Calculated properties

1. zinc-blende GaSb (F-43m): DFT (PBEsol) lattice constant a 6.115 Å, density 5.562 g/cm³, mean distance to the nearest neighbour 2.648 Å, mean distance from Sb to its 4 nearest neighbours 2.648 Å [experiment: a = 6.095 Å (zincblende), density 5610 kg/m³ (zincblende, 298 K)]
2. Pt₂Al₃ (P3̄m1, No. 164), at 5 GPa: DFT (PBEsol) lattice constant a 4.162 Å, lattice constant c 5.141 Å, density 10.14 g/cm³, mean distance to the nearest neighbour 2.489 Å, shortest distance from Al to its first shell of neighbours 2.474 Å, longest distance from Al to its first shell of neighbours 3.016 Å [experiment: Pt2Al3 (Ni2Al3 type, P-3m1) at ambient pressure: a = 4.207, c = 5.173 Å (powder XRD with LaB6 standard); Pt2Al3 (phase not stated) at ambient pressure: density 9.862 g/cm³ (phase stable below 1794 K, X-ray)]
3. L12 TiPd₃: DFT (PBEsol) lattice constant a 3.867 Å, density 10.54 g/cm³, mean distance to the nearest neighbour 2.735 Å [experiment: a = 3.82 Å (diffraction)]
4. NaTl-type LiAl: DFT (PBEsol) lattice constant a 6.320 Å, density 1.785 g/cm³, mean distance to the nearest neighbour 2.737 Å [experiment: a = 6.38 Å (δ, precipitate in Al-Li alloys), density 1.725 g/cm³ (δ, cubic)]
5. MgZnSe₂ (P3m1, No. 156), -1% biaxial strain in the (0001) plane: DFT (PBEsol) lattice constant a 4.040 Å, lattice constant c 6.759 Å, density 4.304 g/cm³, mean distance to the nearest neighbour 2.464 Å, shortest distance from Mg to its first shell of neighbours 2.517 Å, longest distance from Mg to its first shell of neighbours 2.578 Å
6. breithauptite (NiSb) (P6₃/mmc, No. 194), -1.5% uniaxial strain along [0001]: DFT (PBEsol) lattice constant a 3.934 Å, lattice constant c 4.996 Å, density 8.951 g/cm³, mean distance to the nearest neighbour 2.545 Å, shortest distance from Sb to its first shell of neighbours 2.592 Å, longest distance from Sb to its first shell of neighbours 2.592 Å [experiment: unstrained NiSb (NiAs type, P63/mmc): a = 3.942, c = 5.155 Å; unstrained NiSb (breithauptite, P63/mmc): density 8.74 g/cm³ (X-ray density)]
7. L10 PtZn, at 5 GPa: DFT (PBEsol) lattice constant a 2.819 Å, lattice constant c 3.439 Å, density 15.82 g/cm³, mean distance to the nearest neighbour 2.632 Å, shortest distance from Zn to its first shell of neighbours 2.632 Å, longest distance from Zn to its first shell of neighbours 2.819 Å [experiment: PtZn (P4/mmm) at ambient pressure: a = 2.864, c = 3.51 Å (diffraction)]
8. hexagonal La2O2S (P-3m1), at 4 GPa: DFT (PBEsol) lattice constant a 3.973 Å, lattice constant c 6.782 Å, density 6.122 g/cm³, mean distance to the nearest neighbour 2.496 Å, shortest distance from S to its first shell of neighbours 2.969 Å, longest distance from S to its first shell of neighbours 2.969 Å [experiment: La2O2S (A-type rare earth oxide, P-3m1): a = 4.051, c = 6.943 Å; La2O2S (hexagonal, P-3m1) at ambient pressure: density 5.75 g/cm³]
9. hexagonal close-packed Y, -1.5% biaxial strain in the (11-20) plane: DFT (PBEsol) lattice constant a 3.567 Å, lattice constant c 5.513 Å, density 4.802 g/cm³, mean distance to the nearest neighbour 3.447 Å, shortest distance from Y to its first shell of neighbours 3.447 Å, longest distance from Y to its first shell of neighbours 3.634 Å [experiment: unstrained Y (P63/mmc): a = 3.647, c = 5.731 Å; unstrained Y (hcp, P63/mmc): density 4.475 g/cm³ (293 K)]
10. zinc-blende ZnS (F-43m), +0.5% uniaxial strain along [111]: DFT (PBEsol) lattice constant a 5.363 Å, density 4.195 g/cm³, mean distance to the nearest neighbour 2.322 Å, shortest distance from Zn to its first shell of neighbours 2.322 Å, longest distance from Zn to its first shell of neighbours 2.325 Å, mean transverse strain -0.123 % [experiment: unstrained ZnS (cubic (c-ZnS), F-43m): a = 5.41 Å; unstrained ZnS (sphalerite, F-43m): density 4 g/cm³ (specific gravity)]
11. BN (Fmm2), at 4 GPa: rev-vdW-DF2 lattice constant a 2.507 Å, lattice constant b 6.115 Å, lattice constant c 4.329 Å, density 2.484 g/cm³, mean distance to the nearest neighbour 1.445 Å, shortest distance from B to its first shell of neighbours 1.445 Å [experiment: BN (cubic (cBN), F-43m) at ambient pressure: density 3.43 g/cm³ (293 K)]
12. antifluorite Li₂Te (Fm3̄m, No. 225): DFT (PBEsol) lattice constant a 6.447 Å, density 3.506 g/cm³, mean distance to the nearest neighbour 2.792 Å [experiment: a = 6.5 Å (fluorite, X-ray diffraction), density 3.39 g/cm³ (fluorite, X-ray)]
13. B1 LiCl: DFT (PBEsol) lattice constant a 5.061 Å, density 2.172 g/cm³, mean distance to the nearest neighbour 2.530 Å [experiment: a = 5.14 Å (rock-salt, 323 K, salt in PDMS foam, dry N2, partly dehydrated, in situ XRD), density 2.068 g/cm³ (rock-salt, 298 K)]
14. alpha-Mg₃Sb₂, -1% uniaxial strain along [11-20]: r2SCAN meta-GGA lattice constant a 4.575 Å, lattice constant c 7.251 Å, density 4.029 g/cm³, mean distance to the nearest neighbour 2.870 Å, shortest distance from Sb to its first shell of neighbours 2.815 Å, longest distance from Sb to its first shell of neighbours 3.149 Å [experiment: unstrained Mg3Sb2 (D5_2, P-3m1): a = 4.573, c = 7.229 Å; unstrained Mg3Sb2 (P-3m1): density 4.088 g/cm³ (298 K)]
15. ZrSiC₂ (R3m, No. 160), +2.25% uniaxial strain along [0001]: DFT (PBEsol) lattice constant a 3.268 Å, lattice constant c 17.26 Å, density 4.472 g/cm³, mean distance to the nearest neighbour 1.985 Å, shortest distance from C to its first shell of neighbours 1.924 Å, longest distance from C to its first shell of neighbours 2.118 Å
16. Ti₂CS MAX phase, at 2.5 GPa: DFT (PBEsol) lattice constant a 3.153 Å, lattice constant c 11.10 Å, density 4.860 g/cm³, mean distance to the nearest neighbour 2.215 Å, shortest distance from S to its first shell of neighbours 2.467 Å, longest distance from S to its first shell of neighbours 2.467 Å [experiment: Ti2CS (211 MAX phase, P63/mmc) at ambient pressure: density 4.62 g/cm³; Ti2CS (hexagonal, P63/mmc) at ambient pressure: a = 3.2, c = 11.2 Å]
17. YNiSb (F4̄3m, No. 216): DFT (PBEsol) lattice constant a 6.271 Å, density 7.256 g/cm³, mean distance to the nearest neighbour 2.715 Å, shortest distance from Ni to its first shell of neighbours 2.715 Å, longest distance from Ni to its first shell of neighbours 2.715 Å [experiment: a = 6.312 Å (diffraction)]
18. zinc blende InSb (F4̄3m, No. 216), at 6 GPa: DFT (PBEsol) lattice constant a 6.289 Å, density 6.316 g/cm³, mean distance to the nearest neighbour 2.723 Å, shortest distance from Sb to its first shell of neighbours 2.723 Å, longest distance from Sb to its first shell of neighbours 2.723 Å, change in volume -10.31 % [experiment: InSb (F-43m) at ambient pressure: a = 6.478 Å (300 K), density 5.79 g/cm³ (single crystal, 298 K)]
19. face-centered cubic Al: DFT (PBEsol) lattice constant a 4.020 Å, density 2.759 g/cm³, mean distance to the nearest neighbour 2.842 Å, mean distance from Al to its 12 nearest neighbours 2.842 Å [experiment: a = 4.05 Å (99.971% purity), density 2.6989 g/cm³ (99.996% pure)]
20. B2NP (P-4m2), -1% biaxial strain in the (001) plane: r2SCAN meta-GGA lattice constant a 2.875 Å, lattice constant c 8.203 Å, density 3.263 g/cm³, mean distance to the nearest neighbour 1.742 Å, shortest distance from B to its first shell of neighbours 1.666 Å, longest distance from B to its first shell of neighbours 1.881 Å
21. Nb₂VN₃ (P6̄m2, No. 187): DFT (PBEsol) lattice constant a 2.873 Å, lattice constant c 8.340 Å, density 7.763 g/cm³, mean distance to the nearest neighbour 2.148 Å
22. zinc blende ZnTe: DFT (PBEsol) lattice constant a 6.069 Å, density 5.736 g/cm³, mean distance to the nearest neighbour 2.628 Å, shortest distance from Zn to another atom 2.628 Å [experiment: a = 6.088 Å, density 5.6 g/cm³]
23. AlBAs₂ (R3m, No. 160), -1.5% biaxial strain in the (0001) plane: DFT (PBEsol) lattice constant a 3.623 Å, lattice constant c 18.72 Å, density 4.393 g/cm³, mean distance to the nearest neighbour 2.169 Å, shortest distance from B to its first shell of neighbours 2.072 Å, longest distance from B to its first shell of neighbours 2.191 Å
24. B2 NiAl (Pm-3m): DFT (PBEsol) lattice constant a 2.862 Å, density 6.067 g/cm³, mean distance to the nearest neighbour 2.479 Å, mean distance from Ni to its 8 nearest neighbours 2.479 Å [experiment: a = 2.88 Å (B2, kappa-iii precipitate in cast nickel-aluminium bronze), density 5.9 g/cm³ (B2, approximate)]
25. C (Fd-3m), at 4 GPa: DFT (PBEsol) lattice constant a 3.546 Å, density 3.577 g/cm³, mean distance to the nearest neighbour 1.536 Å, shortest distance from C to its first shell of neighbours 1.536 Å, longest distance from C to its first shell of neighbours 1.536 Å, change in volume -0.869 % [experiment: C (diamond, Fd-3m) at ambient pressure: density 3.51 g/cm³ (298 K, type I); C (diamond, cF8, Fd-3m) at ambient pressure: a = 3.567 Å (298 K)]
26. TiSiC₂ (R3m, No. 160), +0.75% biaxial strain in the (0001) plane: DFT (PBEsol) lattice constant a 3.193 Å, lattice constant c 15.92 Å, density 3.543 g/cm³, mean distance to the nearest neighbour 1.932 Å, shortest distance from C to its first shell of neighbours 1.900 Å, longest distance from C to its first shell of neighbours 2.066 Å
27. rhombohedral BaTiO₃, at 5 GPa: DFT (PBEsol) lattice constant a 5.574 Å, lattice constant c 6.833 Å, density 6.319 g/cm³, mean distance to the nearest neighbour 2.077 Å, shortest distance from Ti to its first shell of neighbours 1.909 Å, longest distance from Ti to its first shell of neighbours 2.037 Å [experiment: BaTiO3 (R3m) at ambient pressure: a = 5.654, c = 6.954 Å (diffraction); BaTiO3 (tetragonal, P4mm) at ambient pressure: density 6.08 g/cm³ (293 K)]
28. rosiaite-type PbSb₂O₆, at 12 GPa: DFT (PBEsol) lattice constant a 5.270 Å, lattice constant c 4.942 Å, density 7.638 g/cm³, mean distance to the nearest neighbour 2.033 Å, shortest distance from Pb to its first shell of neighbours 2.431 Å, longest distance from Pb to its first shell of neighbours 2.431 Å [experiment: PbSb2O6 (PbSb2O6 type, P-31m) at ambient pressure: a = 5.3, c = 5.37 Å]
29. hexagonal LiO: DFT (PBEsol) lattice constant a 3.125 Å, lattice constant c 7.558 Å, density 2.383 g/cm³, mean distance to the nearest neighbour 1.787 Å, shortest distance from Li to its first shell of neighbours 1.960 Å, longest distance from Li to its first shell of neighbours 2.126 Å [experiment: a = 3.183, c = 7.726 Å (diffraction), density 2.31 g/cm³]
30. AlB2-type MgB₂ (P6/mmm, No. 191): DFT (PBEsol) lattice constant a 3.065 Å, lattice constant c 3.494 Å, density 2.683 g/cm³, mean distance to the nearest neighbour 2.009 Å [experiment: a = 3.083, c = 3.521 Å, density 2.62 g/cm³ (X-ray density)]
31. ceria (CeO₂) (Fm3̄m, No. 225), at 2.5 GPa: DFT (PBEsol) lattice constant a 5.375 Å, density 7.361 g/cm³, mean distance to the nearest neighbour 2.328 Å, shortest distance from O to its first shell of neighbours 2.328 Å, longest distance from O to its first shell of neighbours 2.328 Å, change in volume -1.245 % [experiment: CeO2 (fluorite, Fm-3m) at ambient pressure: a = 5.411 Å (powder, after six TPR/OSC redox cycles, XRD), density 7.216 g/cm³ (299 K, X-ray density)]
32. rock salt ZrN (Fm3̄m, No. 225): DFT (PBEsol) lattice constant a 4.551 Å, density 7.415 g/cm³, mean distance to the nearest neighbour 2.276 Å, mean distance from Zr to its 6 nearest neighbours 2.276 Å [experiment: a = 4.585 Å (fcc metal lattice, 298 K), density 7.35 g/cm³ (fcc)]